Calculated properties

CsScCl4 [R-3m] was studied in PBEsol, where its theoretical density equals 3.120 g/cm3, its avg. NN distance rNN equals 2.700 angstrom, its cell length a equals 4.792 angstrom, its c lattice constant equals 25.66 angstrom and its mean Sc-site bond distance (CN = 8) equals 2.705 angstrom.
Within r2SCAN, Zr2N [P4_2/mnm] is found to have a theoretical density of 6.734 g/cm3, an avg. NN distance rNN of 2.270 angstrom, a cell length a of 5.416 angstrom, a c lattice constant of 3.304 angstrom and a mean Zr-site bond distance (CN = 3) of 2.271 angstrom.
Within PBEsol, Y5GaN6 [P-6m2] is found to have a theoretical density of 5.180 g/cm3, an avg. NN distance rNN of 2.249 angstrom, a cell length a of 3.940 angstrom, a c lattice constant of 14.27 angstrom and a mean Y-site bond distance (CN = 4) of 2.294 angstrom.
Within PBE, YAuCu4 [F-43m] (under biaxial strain of +1.5% in the (001) plane) is found to have a theoretical density of 9.699 g/cm3, an avg. NN distance rNN of 2.645 angstrom, a smallest first-neighbour distance of yttrium of 2.945 angstrom, a d_max from Y to its first coordination shell of 3.109 angstrom and a relative change in the (001) interplanar spacing of -1.670 %.
Experiment gives MgO (Fm-3m) a density of 3.5 g/cm³ (theoretical density). Within PBEsol, magnesium oxide [P6_3/mmc] is found to have a theoretical density of 1.868 g/cm3, an avg. NN distance rNN of 1.894 angstrom, a cell length a of 3.280 angstrom, a c lattice constant of 7.689 angstrom and a shortest interatomic distance involving Mg of 1.894 angstrom.
Within PBE, GaSc2N3 [Immm] is found to have a theoretical density of 5.061 g/cm3, an avg. NN distance rNN of 2.193 angstrom, a cell length a of 3.143 angstrom, a lattice constant b of 4.515 angstrom, a c lattice constant of 9.324 angstrom and a mean Ga-site bond distance (CN = 6) of 2.207 angstrom.
MgZn5P [P4/mmm] was studied in PBEsol, where its theoretical density equals 5.704 g/cm3, its avg. NN distance rNN equals 2.602 angstrom, its cell length a equals 3.857 angstrom, its c lattice constant equals 7.477 angstrom and its average Zn-site bond length (first coordination sphere) equals 2.697 angstrom.
Within rev-vdW-DF2, As2SiMoO8 [Pm] is found to have a theoretical density of 3.799 g/cm3, an avg. NN distance rNN of 1.732 angstrom, a cell length a of 4.849 angstrom, a lattice constant b of 6.782 angstrom, a c lattice constant of 5.347 angstrom and a β angle of the conventional unit cell of 92.53 degrees.
NiAl5 [Amm2] was studied in PBEsol, where its theoretical density equals 3.634 g/cm3, its avg. NN distance rNN equals 2.642 angstrom, its cell length a equals 4.412 angstrom, its lattice constant b equals 2.829 angstrom, its c lattice constant equals 14.18 angstrom and its mean Ni-site bond distance (CN = 12) equals 2.694 angstrom.
Ba2LaCu3O6 [P4/mmm] was studied in PBEsol, where its theoretical density equals 6.419 g/cm3, its avg. NN distance rNN equals 2.099 angstrom, its cell length a equals 3.895 angstrom, its c lattice constant equals 11.94 angstrom and its average Cu-site bond length (first coordination sphere) equals 1.920 angstrom.
Within PBE+D3(BJ), SbB3N4 [Imm2] is found to have a theoretical density of 3.341 g/cm3, an avg. NN distance rNN of 1.480 angstrom, a cell length a of 2.637 angstrom, a lattice constant b of 12.88 angstrom, a c lattice constant of 6.151 angstrom and a mean Sb-site bond distance (CN = 3) of 2.235 angstrom.
Ti3TaNb2C6 [P-6m2] was studied in PBEsol, where its theoretical density equals 7.078 g/cm3, its avg. NN distance rNN equals 2.183 angstrom, its cell length a equals 5.024 angstrom, its c lattice constant equals 6.252 angstrom and its average Ti-site bond length (first coordination sphere) equals 2.310 angstrom.
As measured, PbTiO3 (tetragonal, P4mm) has a density of 7.95 g/cm³ (single crystal, 293 K). cubic lead titanate (relaxed from Pmmm) was studied in r2SCAN (remark: doubtful), where its theoretical density equals 8.230 g/cm3.
ordered HgS0.5Se0.25Te0.25 [P1] (P1 chemical order, 58% hetero-pairs) was studied in PBEsol, where its theoretical density equals 7.814 g/cm3, its avg. NN distance rNN equals 2.595 angstrom, its cell length a equals 7.490 angstrom, its lattice constant b equals 8.628 angstrom and its c lattice constant equals 8.638 angstrom.
Within PBEsol, ZrTaAlC [P-3m1] is found to have a theoretical density of 8.337 g/cm3, an avg. NN distance rNN of 2.382 angstrom, a cell length a of 3.181 angstrom, a c lattice constant of 14.14 angstrom and a mean Zr-site bond distance (CN = 3) of 2.246 angstrom.
When V2O3 (Ia-3) is measured, a = 9.396 Å (298 K, powder X-ray diffraction). When V2O3 (R-3c) is measured, the density is 4.84 g/cm³. bixbyite vanadium sesquioxide was studied in PBEsol, where its theoretical density equals 4.961 g/cm3, its avg. NN distance rNN equals 1.952 angstrom, its cell length a equals 9.293 angstrom and its mean V-site bond distance (CN = 6) equals 2.005 angstrom.